DFT results

HSE06 hybrid DFT run on hexagonal yttrium disilicide, +2.4% shear strain between [0001] and [1-100] finished: theoretical VBM–CBM gap = 0.0 eV; vs observed: unstrained YSi2 (phase not stated): band gap = 0 eV (metallic, no gap)
r2SCAN+rVV10 run on Tl3NaFr2Cl6 in Amm2, no. 38 finished: hole conductivity effective mass (directional harmonic mean) = 0.814 mₑ
HSE03 run on ZnPb3SeTe3 in Pm, no. 6 finished: theoretical VBM–CBM gap = 0.7 eV
PET-MAD-S 1.6 (machine-learned potential) run on ordered Cs0.75Rb0.25Au in Pm-3m, no. 221 finished: heat of formation = -0.3 eV atom⁻¹
DFT (PBEsol) run on InRuAs in P-62m finished: heat of formation = 0.2 eV atom⁻¹
HISS run on InAuAgY in I-4m2, no. 119 finished: density of states N(E) averaged over approximately EF ± 0.4 eV = 0.286 states/eV per atom, largest normal-mode wavenumber at the simulation cell's Brillouin-zone center = 175.6 cm-1, enthalpy of mixing ΔH_mix from the Fm-3m end members YAg2In and YAu2In = -17.98 meV per atom
HSE06 hybrid DFT run on Y2NiGa in P4/mmm finished: theoretical VBM–CBM gap = 0.0 eV
r2SCAN+SOC run on VTiB4 in Immm, no. 71 finished: atomic volume = 8 Å³/atom
HISS run on AgGaCl3Br in P1 finished: bulk elastic modulus = 4 GPa
DFT (PBEsol) run on InAuSc2 in P4/mmm, no. 123 (remark: without LO-TO splitting) finished: highest-frequency Γ mode without LO–TO splitting = 230 cm-1
HISS run on Sn2Ca in P-3m1, no. 164, +1.5% uniaxial strain along [11-20] finished: energy difference ΔE with respect to the unstrained lattice = 1.330 meV per atom, σ (uniaxial, tension positive) = 0.786 GPa
r2SCAN+rVV10 run on AuLaSrSTe2 in Cmcm, no. 63, -1.6% biaxial strain in the (001) plane finished: theoretical VBM–CBM gap = 1.0 eV
DFT (PBEsol) run on GaAl2Ag3Sc3Li3 in Imm2, no. 44, +1% biaxial strain in the (001) plane finished: atomic volume = 17 Å³/atom
PBEsol+SOC run on Ce3Na2RbS6 in C2/m, no. 12 finished: total magnetic moment per atom = 0.2 μB/atom
HSE06 hybrid DFT run on hcp titanium finished: theoretical VBM–CBM gap = 0.0 eV; vs observed: band gap = 0 eV (a metal, no gap)
DFT (PBEsol) run on Ta8AlGaGe2 in P422, +2.4% biaxial strain in the (001) plane finished: lowest zone-centre optic mode frequency (negative when imaginary) = 86.83 cm-1
r2SCAN-L run on Pt3Ag in Pmmm, no. 47, on the lattice of RhPt3 finished: density of states N(E) averaged over approximately EF ± 0.2 eV = 1.281 states/eV per atom, ⟨vF⟩ = 2.889 10⁵ m/s
PET-MAD-S 1.6 (machine-learned potential) run on Al6GaAs5Sb2 in R3m, no. 160 finished: atomic volume = 25 Å³/atom
HSE12+SOC run on Zn2SnHgTe4 in I-4, no. 82 finished: effective mass of electrons = 0.22 mₑ
DFT (PBEsol) run on Sr3Ba3S2Se4 in C2, no. 5 finished: atomic volume = 31 Å³/atom
r2SCAN+rVV10 run on BaSr2FeO5 in Immm finished: total magnetic moment per atom = 0.3 μB/atom
HSE06 hybrid DFT run on GaAlIn2As4 in P2/m finished: theoretical VBM–CBM gap = 0.0 eV
r2SCAN meta-GGA run on MgY2F8 in C2/m, +3% uniaxial strain along [010] finished: maximum distance from Mg to its first-shell neighbors = 2.025 angstrom, strain averaged over the two transverse directions = -0.580 %
PET-OMAD-S (machine-learned potential) run on Cu2Al in Cmmm (remark: without LO-TO splitting) finished: highest-frequency Γ mode without LO–TO splitting = 315 cm-1
DFT (PBEsol) run on HfSn3S7Se in R3m (remark: doubtful) finished: orientationally averaged electronic relative permittivity εr,∞ = 8.994, directionally averaged lattice thermal conductivity κL at room temperature = 2.319 W/m·K, κL (⊥ c, 300 K) = 2.098 W/m·K, lattice thermal conductivity in the c direction at room temperature = 2.762 W/m·K, directionally averaged lattice thermal conductivity at room temperature without isotope scattering = 2.337 W/m·K, n_avg (long-wavelength limit, mean over directions) = 2.999
DFT (PBEsol) run on HfRhCo4 in F-43m finished: lowest zone-centre optic mode frequency (negative when imaginary) = 140.2 cm-1
DFT (PBEsol) run on Hf2In2N in R-3m, at 8 GPa (remark: without LO-TO splitting) finished: highest-frequency Γ mode without LO–TO splitting = 580 cm-1
r2SCAN+D3(BJ)-ATM run on ordered Cs0.5K1.5AuBi in Pm, no. 6 (remark: doubtful: it includes the strain energy of another functional's geometry) finished: heat of formation = -0.5 eV atom⁻¹
HSE06 hybrid DFT run on Pt2CsFr3H4 in Amm2, no. 38, -1.5% biaxial strain in the (100) plane finished: atomic volume = 27 Å³/atom
DFT (PBEsol) run on RbPBr6 in C2/m, no. 12 finished: heat of formation = -0.8 eV atom⁻¹
DFT (PBEsol) run on HfTi4NbN6 in P4/mmm finished: density of states N(E) averaged over approximately EF ± 0.4 eV = 0.414 states/eV per atom, Hill-averaged shear modulus GH = 186.7 GPa, Hill-averaged Young's modulus = 462.4 GPa, elastic modulus C11 = 537.6 GPa, elastic modulus C12 = 250.0 GPa, elastic modulus C13 = 109.8 GPa
EAM (force field) run on L10 NiFe in P4/mmm, +1.5% biaxial strain in the (110) plane finished: lowest zone-centre optic mode frequency (negative when imaginary) = 288.7 cm-1